crystal & space group & case & method & remark & result & measured \\
\hline
MnFe2Ni9 & Cmmm & -1% biaxial strain in the (001) plane & PBEsol & - & longest distance from Ni to its first shell of neighbours 2.486 Å; strain normal to the (001) plane 1.140 % & - \\
CN3Ti4 & C2/m, monoclinic & ε_biax = -2% in the (010) plane & MACE-MPA-0 (machine-learned potential) & - & volume 9.4 Å³/atom & - \\
MgN2Sn & P3m1, trigonal & ε_biax = -0.8% in the (11-20) plane & PBE & - & strain normal to the (11-20) plane 0.600 % & - \\
rutile O2Sn & P42/mnm, tetragonal & uniaxial strain ∥ [100]: -1.5% & PBEsol & - & lattice constant c 3.212 Å; density 6.911 g/cm³; mean distance to the nearest neighbour 2.058 Å; shortest distance from O to its first shell of neighbours 2.058 Å; longest distance from O to its first shell of neighbours 2.067 Å; mean transverse strain 0.570 % & unstrained O2Sn (cassiterite, P42/mnm): density 6.9 g/cm³ (average for mineral); unstrained O2Sn (tetragonal, P42/mnm): a = 4.738, c = 3.187 Å \\
InLuSn & Imma, orthorhombic & - & PBE & - & formation energy -0.19 eV/atom & - \\
Cu2FeS4Sn & Fmm2, orthorhombic & - & LDA & - & largest spin moment on one atom 2.693 μB & - \\
ZrTi3O8 & P2 & +1.6% uniaxial strain along [001] & GFN1-xTB (tight binding) & - & hole mass (harmonic mean over directions) 1.400 m_e; energy relative to the unstrained cell 1.496 meV/atom; uniaxial stress, positive in tension 3.026 GPa & - \\
AlBNP & P-6m2 & - & PBE+D3(BJ) & - & volume 14.0 Å³/atom & - \\
hexagonal perovskite Cl3CsMg & - & uniaxial strain ∥ [0001]: +0.75% & PBE & without LO-TO splitting & highest zone-center phonon 357 cm-1 & - \\
orthorhombic MnCoSi & Pnma & +4.5% shear strain between [010] and [100] & PBE & - & magnetic moment 1.15 μB/atom & - \\
CoMnNiPt & Pmmm, orthorhombic & - & PBEsol & - & mean Fermi velocity 2.567 10⁵ m/s; largest spin moment on one atom 2.834 μB & - \\
AlGaIn2O6 & P-6m2, hexagonal & -2.25% (0001) biaxial strain, out-of-plane dimension fixed & PBE0@PBE & - & calculated smallest direct gap 4.577 eV & - \\
PbSr & Cmcm, orthorhombic & - & optB88-vdW & - & calculated band gap 0.00 eV & - \\
Cu3NiPt2 & P-3m1, trigonal & ε_biax = -1% in the (0001) plane & MACE-MPA-0 (machine-learned potential) & - & energy relative to the unstrained cell 3.043 meV/atom; mean in-plane stress, positive in tension -3.753 GPa & - \\
Al2Ga2PSb3 & Pm, monoclinic & ε_biax = +2.25% in the (001) plane & PBEsol & - & longest distance from Ga to its first shell of neighbours 2.716 Å; strain normal to the (001) plane -1.467 % & - \\
AgInSe2 & R-3m & - & r2SCAN & - & density 7.005 g/cm³; mean distance to the nearest neighbour 2.806 Å; lattice constant a 3.966 Å; lattice constant c 19.87 Å; shortest distance from Ag to another atom 2.866 Å & a = 3.947, c = 19.884 Å (α-NaFeO2 type, 300 K, metastable high-pressure phase at 1 bar); AgInSe2 (chalcopyrite, I-42d): density 5.81 g/cm³ (X-ray) \\
bronze-phase O2Ti & - & uniaxial strain ∥ [010]: +1.5% & PBEsol & doubtful & hole mass (harmonic mean over directions) 3.823 m_e & unstrained O2Ti (anatase, I41/amd): hole mass 0.8 m_e (298 K) \\
ordered Hf0.9Zr0.1 & P-6m2, hexagonal & - & PW91 & - & density of states within about 0.2 eV of the Fermi level 0.744 states/eV per atom & - \\
TaMo2 & I4/mmm & - & PBEsol & - & resistivity times mean free path, ρλ (in the basal plane) 8.279 10⁻¹⁶ Ω m²; resistivity times mean free path, ρλ (along c) 9.605 10⁻¹⁶ Ω m² & - \\
CNZr2 & P3m1, trigonal & - & LAK & - & density of states within about 0.4 eV of the Fermi level 0.235 states/eV per atom & - \\
BRe3 & Cmcm, orthorhombic & external pressure of 4 GPa & PET-OMAD-S (machine-learned potential) & - & volume 12.1 Å³/atom & BRe3 (Cmcm) at ambient pressure: volume 12.21 Å³/atom (diffraction) \\
Pb3ZrTi2O9 & Cmmm & - & r2SCAN+rVV10 & - & electron effective mass 0.74 m_e & - \\
CGeSi14 & P3m1, trigonal & uniaxial strain ∥ [11-20]: +1.6% & PBE & - & density of states within about 0.4 eV of the Fermi level 0.069 states/eV per atom & - \\
L12-ordered Fe3Pt & - & ε_biax = +1.2% in the (001) plane & r2SCAN & - & density of states within about 0.2 eV of the Fermi level 0.880 states/eV per atom; mean Fermi velocity 3.319 10⁵ m/s; spin polarisation near the Fermi level -73.27 %; largest spin moment on one atom 3.008 μB & unstrained Fe3Pt (ordered fcc, Pm-3m): ordered moment 2.7 μB (for Fe) \\
CaCdO4Zn2 & Amm2, orthorhombic & ε_biax = +1.5% in the (010) plane & HSE06 & - & calculated band gap 2.29 eV & - \\
Ga2In2SSe3 & R3m, rhombohedral & - & revPBE+D3(BJ) & - & calculated smallest direct gap 0.504 eV & - \\
ordered W0.5Mo0.5Se2 & P-6m2, hexagonal & ε_biax = -2.4% in the (0001) plane & GFN1-xTB (tight binding) & doubtful: it relaxed to a cell whose proportions differ from the given one's by over 8% & volume 18.5 Å³/atom & - \\
CdO2Sr & P4/mmm, tetragonal & - & PBE & doubtful & density of states within about 0.2 eV of the Fermi level 0.014 states/eV per atom & - \\
In4N8Sc3Y & P3m1, trigonal & ε_biax = -1% in the (11-20) plane & r2SCAN & - & electron effective mass 0.22 m_e & - \\
corundum-type O3Ti2 & R-3c, rhombohedral & - & vdW-DF-C09 & doubtful: it includes the strain energy of another functional's geometry & formation energy -3.33 eV/atom & formation enthalpy -1521 kJ/mol (298 K, Kubaschewski thermochemical tables) \\
Al3GaSb2As2 & Fmm2 & -0.8% biaxial strain in the (001) plane & HSE06@PBE & - & calculated band gap 1.09 eV & - \\
ordered W0.5Mo0.5S2 & - & two-dimensional structure & GFN1-xTB (tight binding) & - & calculated band gap 1.69 eV & - \\